Computed values

Task: estimate the DFT (PBEsol) result for TiCo in Pm-3m (-4.5% biaxial strain in the (001) plane, other dimensions held) (remark: not the ground state; without LO-TO splitting).
Answer: maximum zone-center phonon frequency (no LO-TO splitting) 277 cm^-1

Task: estimate the DFT (LDA) result for NbHf₂IrO₈ in Cmm2.
Answer: maximum distance from Hf to its first-shell neighbors 2.134 angstrom

Task: estimate the RPBE result for AlNb₂C MAX phase (3 GPa).
Answer: density of states within about 0.2 eV of the Fermi energy 0.392 states/eV per atom

Task: estimate the vdW-DF result for BaCd2Sb2 in P-3m1 (remark: without LO-TO splitting).
Answer: maximum zone-center phonon frequency (no LO-TO splitting) 118 cm^-1

Q: What does DFT (LDA) give for hexagonal GeSb4Te7 in P-3m1 (+1.5% biaxial strain in the (0001) plane) (remark: doubtful: the gap is so narrow that the bands may be crossed or inverted)?
A: The computed smallest direct gap is 0.032 eV.

Q: What does PET-OMAD-S (machine-learned potential) give for LiTiAg2 in Fm-3m?
A: The VRH shear modulus G is 27.69 GPa, the aggregate Young's modulus Y (VRH) is 75.10 GPa, the elastic stiffness c11 is 104.5 GPa, the elastic stiffness c12 is 78.12 GPa, the elastic stiffness c44 is 45.24 GPa and the Poisson's ratio from the Hill-averaged bulk and shear moduli is 0.356.

Task: estimate the DFT (PBEsol) result for TiBaO₃ in Amm2 (under biaxial strain of -1.5% in the (010) plane) (remark: without LO-TO splitting).
Answer: maximum zone-center phonon frequency (no LO-TO splitting) 502 cm^-1
In experiments on unstrained TiBaO3 (Amm2), the highest zone-centre phonon is 532 cm⁻¹ (Raman scattering).

Task: estimate the SevenNet-l3i5 (machine-learned potential) result for NiK₂O₂ in I4/mmm.
Answer: lowest zone-center optical phonon frequency (negative if imaginary) 100.2 cm^-1

Q: What does SCAN give for ZrSrO₃ in R3m?
A: The computed smallest direct gap is 4.396 eV.

Task: estimate the DFT (LDA) result for SnHfO₄ in P2₁/m.
Answer: effective mass of electrons 0.42 m₀

Task: estimate the DFT (LDA) result for CSiO₄ in I4₁md (ε_[110] = +2.4%, uniaxial).
Answer: computed smallest direct gap 4.926 eV

Task: estimate the HSE06@PBE result for K₂PO₃F in Pnma (uniaxially strained by +2.4% along [100], zero transverse strain).
Answer: computed smallest direct gap 6.354 eV

Q: What does revPBE give for Ta₆CAsN₄ in Pm (uniaxially strained by +3% along [100], zero transverse strain)?
A: The density of states within about 0.4 eV of the Fermi energy is 0.214 states/eV per atom.

Q: What does SevenNet-0 (machine-learned potential) give for ordered Mg₀.₇₅Zn₀.₂₅S in Pm-3m?
A: The K_0 is 72 GPa.

Q: What does MACE-MPA-0 (machine-learned potential) give for RuMo in P4/mmm (remark: without LO-TO splitting)?
A: The maximum zone-center phonon frequency (no LO-TO splitting) is 113 cm^-1.

Task: estimate the PET-OMat-S (machine-learned potential) result for ordered Ta₀.₅Nb₀.₅Ru in P4/mmm (under biaxial strain of -1.2% in the (001) plane) (remark: without LO-TO splitting).
Answer: maximum zone-center phonon frequency (no LO-TO splitting) 194 cm^-1

Q: What does WC give for Sn₃Cu in C2/m (remark: doubtful: it includes the strain energy of another functional's geometry)?
A: The ΔE relative to P63/mmc is -87.23 meV/atom.

Q: What does DFT (LDA) give for 1T-TiTe₂ in P-3m1?
A: The lowest zone-center optical phonon frequency (negative if imaginary) is 103.4 cm^-1.

Task: estimate the DFT (PBE) result for NbHf₂Sc in Pmm2.
Answer: maximum distance from Hf to its first-shell neighbors 3.277 angstrom

Q: What does DFT (r2SCAN) give for Ag₂Zr in I4/mmm (remark: doubtful: it includes the strain energy of another functional's geometry)?
A: The formation energy from the elements is 0.0 eV atom⁻¹.

Q: What does hybrid DFT (HSE06) give for CuSbS2 in Pnma (+1% uniaxial strain along [001], other dimensions held)?
A: The computed smallest direct gap is 1.840 eV.
As measured, unstrained CuSbS2 (Pnma) has a smallest direct gap of 1.45 eV (powder, diffuse reflectance).

Task: estimate the PET-OMat-S+D3(BJ) (machine-learned potential) result for Ti₂CaBaO₆ in Fm-3m (under biaxial strain of +2.4% in the (001) plane).
Answer: V/N 13 A^3/atom

Q: What does DFT (r2SCAN) give for η2-CuAl (under biaxial strain of +2% in the (001) plane)?
A: The computed band gap E_g is 0.0 eV.
In experiments on unstrained CuAl (C2/m), the band gap is 0 eV (metallic, no gap).

Task: estimate the DFT (LDA) result for AuCo₂ in P6₃/mmc (6 GPa).
Answer: density of states within about 0.2 eV of the Fermi energy 1.571 states/eV per atom, electron spin polarization in an energy window around E_F -78.47 % and maximum atom-resolved spin moment 1.739 μB